First-principles data

Compound & Symmetry & System & Theory & Remark & Result & measured \\
\hline
ZnGa3ON3 & P1, No. 1 & (1-10) slab & r2SCAN+rVV10 & - & surface formation energy 1.64 J/m² & - \\
Ti4Fe2O & Fd-3m & - & hybrid DFT (HSE06) & - & net spin moment 0.20 Bohr magnetons per atom & - \\
praseodymium nickel boride (Pr2Ni5B4) & C2/m, No. 12 & (001) slab & RPBE & - & E_ads(H) from RPBE -0.70 eV & - \\
Zr3O2 & R-3c & (11-23) surface & DFT (PBEsol) & - & WF 3.43 eV & - \\
barium niobium oxide (BaNb2O6) & Pbam, No. 55 & (001) slab & the study of adsorption in HSE06+D4 (starting from r2SCAN's structures) & - & ΔE_ads(CO) at the HSE06-D4 level -0.34 eV & - \\
AlTaO4 & Pbcn & interstitial F & the study of a defect (r2SCAN, against HSE06's band edges) & - & ΔHf of the defect at EF = E_VBM + Eg/2 in its most favorable growth limit 4.13 eV; interstitial formation energy at mid-gap (elemental reference) 1.23 eV & - \\
Ge2Sb2Se5 & P-3m1 & (0001) surface & r2SCAN+rVV10 & - & VBM depth below vacuum 5.29 eV & - \\
scandium titanium nitride (Sc2Ti2N3) & C2/m, No. 12 & - & DFT (r2SCAN) & - & calculated density 4.50 g/cm³; decomposition energy ΔEd (compound minus competing phases) 40 meV/atom; E_coh 6.36 eV/atom; D(EF) 0.39 per eV per atom & - \\
YPd3P2 & C2/m & - & DFT (r2SCAN) & - & atomic volume 16.4 Å3/atom & - \\
ordered Cu2Cd0.5Zn0.5SnS4 & P-42m, No. 111 & - & r2SCAN+rVV10 & - & bulk modulus K 78 GPa & - \\
gallium tin oxide (Ga4SnO8) & C2/m, No. 12 & iron interstitial defect (Fe(i)) & the study of a defect (r2SCAN, against HSE06's band edges) & - & ΔHf of the defect at EF = E_VBM + Eg/2 in its most favorable growth limit -0.72 eV; interstitial formation energy at mid-gap (elemental reference) -0.81 eV & - \\
TlMgAsO4·6H2O & Pmn21 & - & a hybrid's calculation of manganese's light (HSE06 ΔSCF on r2SCAN+U's structure, scaled to measurement) & - & emission energy Eem of Mn²⁺ 1.698 eV & - \\
terbium osmium aluminum silicide (Tb2OsAl4Si2) & I4/mmm, No. 139 & - & DFT (r2SCAN) & - & bulk modulus K 98 GPa & - \\
OsAsSe & P21/c & - & hybrid DFT (HSE06) & - & calculated E_gap 1.60 eV & - \\
lanthanum scandium oxide (La3ScO6) & R-3, No. 148 & - & DFT (r2SCAN) & - & atomic volume 16.5 Å3/atom & - \\
magnesium zinc tin oxide (MgZnSnO4) & P4_122, No. 91 & - & DFT (r2SCAN) & - & weighted surface energy γ̄ (Wulff shape) 1.46 J/m²; equilibrium morphology flatness 1.02; elongation of the equilibrium crystal shape 1; E_form (5 nm NP) -1.998 eV/atom & - \\
magnesium tin nitride (MgSnN2) & Pna2_1, No. 33 & - & the study of doping limits (r2SCAN+rVV10, against HSE06's band edges) & - & upper limit of the Fermi level under n-type doping, measured down from the CBM -0.54 eV; EF − EV at the p-type doping limit 1.18 eV; minimum of the electron and hole doping limits -0.54 eV & - \\
cadmium zinc selenide (Cd2ZnSe3) & Cc, No. 9 & (22-1) slab & r2SCAN+rVV10 & - & surface formation energy 0.62 J/m² & - \\
indium antimonide (InSb) & P4/nmm, No. 129 & - & r2SCAN+rVV10 & - & atomic volume 28.9 Å3/atom & InSb (F-43m): volume 34.12 Å³/atom (diffraction) \\
Ra3GeO5 & I4/mcm, No. 140 & - & DFT (r2SCAN) & or more & hole effective mass in the heaviest direction 50 m_0 & - \\
Nb6InBi intermetallic & Pm-3, No. 200 & (211) slab & DFT (r2SCAN) & - & H2O adsorption energy ΔE_ads in the molecular state from r2SCAN -0.96 eV & - \\
Fe3Ni20B6 & Fm-3m & - & DFT (r2SCAN) & - & net spin moment 0.50 Bohr magnetons per atom & - \\
B2 RuAl & Pm-3m & - & DFT (r2SCAN) & - & formation energy per atom -0.71 eV/atom & formation enthalpy -109 kJ/mol (calorimetry) \\
Rb2ZrTe3 & P21/c & - & DFT (r2SCAN) & - & calculated E_gap 0.58 eV & - \\
Sc2Ti2O7 & C2/m & - & hybrid DFT (HSE06) & - & calculated E_gap 5.51 eV & - \\
chalcopyrite MgSnAs2 & I-42d, No. 122 & - & DD-RSH-CAM with spin-orbit coupling & - & calculated E_gap 1.25 eV & - \\
copper silicide (Cu8Si) & I4/mmm, No. 139 & - & DFT (r2SCAN) & - & atomic volume 11.5 Å3/atom & - \\
Y4Cu2AuSb8 & I-42m & - & r2SCAN+rVV10 & - & atomic volume 24.1 Å3/atom & - \\
InGa2P3 & Cc & (101) surface & DFT (r2SCAN) & - & surface formation energy 0.82 J/m² & - \\
barium copper selenide (BaCu2Se3) & P2_1/m, No. 11 & - & r2SCAN+rVV10 & - & bulk modulus K 44 GPa & - \\
Y4Zn3In intermetallic & R-3m, No. 166 & - & DFT (r2SCAN) & - & formation energy per atom -0.45 eV/atom & - \\
Tl5Ag3(P2S6)2 & C2/c, No. 15 & - & r2SCAN+rVV10 & - & bulk modulus K 29 GPa & - \\